Computed values

formula & symmetry & case & expt. & theory & remark & result \\
\hline
Al1 Ga1 P1 Sb1(11-20) surface & P3m1, trigonal & 6.2-Å-thick slab & - & revPBE & - & ionization energy 4.99 eV \\
S2 W1 & P63/mmc, hexagonal & two-dimensional structure, 1L & - & PET-OMat-S+D3(BJ) (machine-learned potential) & - & cleavage energy 0.53 J/m2 \\
Co2 Fe5 Mn1 Ni1 Pt1 & Pm, monoclinic & - & - & DFT (r2SCAN) & doubtful: it includes the strain energy of another functional's geometry & formation energy -0.07 eV atom⁻¹ \\
C1 N3 Nb4 & Cmm2, orthorhombic & H incorporated on the C sublattice, 1 out of 4 & - & PET-OMat-S (machine-learned potential) & - & substitutional energy 1.71 eV \\
C1 Si10 Sn1 & Pm, monoclinic & - & - & DFT-PBEsol & doubtful: it includes the strain energy of another functional's geometry & formation energy referenced to the P3m1 phases of SnSi5 and CSi5 -16.80 meV per atom \\
Br4 Cl2 Cs1 Rb1 Sn1 & I-4m2, tetragonal & - & - & TPSS & doubtful: it includes the strain energy of another functional's geometry & formation energy referenced to the F-43m phases of CsRbSnBr6 and CsRbSnCl6 2.925 meV per atom \\
PbGeSi14 & P-42m & neutral Cu interstitial, 32-atom cell, from the pure elements & - & RPBE & doubtful: it includes the strain energy of another functional's geometry & E_f 1.46 eV \\
Ge1 O4 Sn1(010) surface & P21/c, monoclinic & 7.4-Å-thick slab & - & DFT-PBEsol & - & CBM depth below vacuum 6.39 eV \\
Al2 Ru3 Si1 W3 & P-6, hexagonal & - & - & DFT-PBEsol & - & density of states within about 0.4 eV of the Fermi energy 0.753 states/eV per atom \\
Al1 As1 In2 Sb2 & Imm2, orthorhombic & Zn incorporated on the Al sublattice, -4.5% biaxial strain in the (001) plane ({001} in the parent tetragonal cell), 1/5 doping & - & PBEsol+D3 & doubtful: it includes the strain energy of another functional's geometry & substitutional energy 0.78 eV \\
scheelite-type PbMoO4(001) surface & - & 6.0-Å-thick slab & - & DFT-PBEsol & - & CBM depth below vacuum 4.08 eV \\
FeSi-type CoSi & - & neutral Co-on-Si antisite, 32-atom supercell, Si-rich conditions & - & DFT-PBEsol & - & E_f 3.67 eV \\
Cd3ZnSe2Te2 & Cm & (010) surface, 11.1 Å film & - & rSCAN & - & CBM depth below vacuum 4.12 eV \\
rock-salt SrO & Fm-3m, cubic & - & volume 14.99 Å³/atom (diffraction) & SevenNet-0+D3(BJ) (machine-learned potential) & - & cell volume per atom 17.2 A^3/atom \\
Ag1 In1(11-20) surface & P-6m2, hexagonal & 6.3-Å-thick slab & - & vdW-DF-cx & - & density of states within about 0.2 eV of the Fermi energy 0.340 states/eV per atom \\
4H-SiC(10-10) surface & - & 8.0 Å slab, dangling bonds saturated with H & - & DFT (LDA) & - & CBM depth below vacuum 2.50 eV \\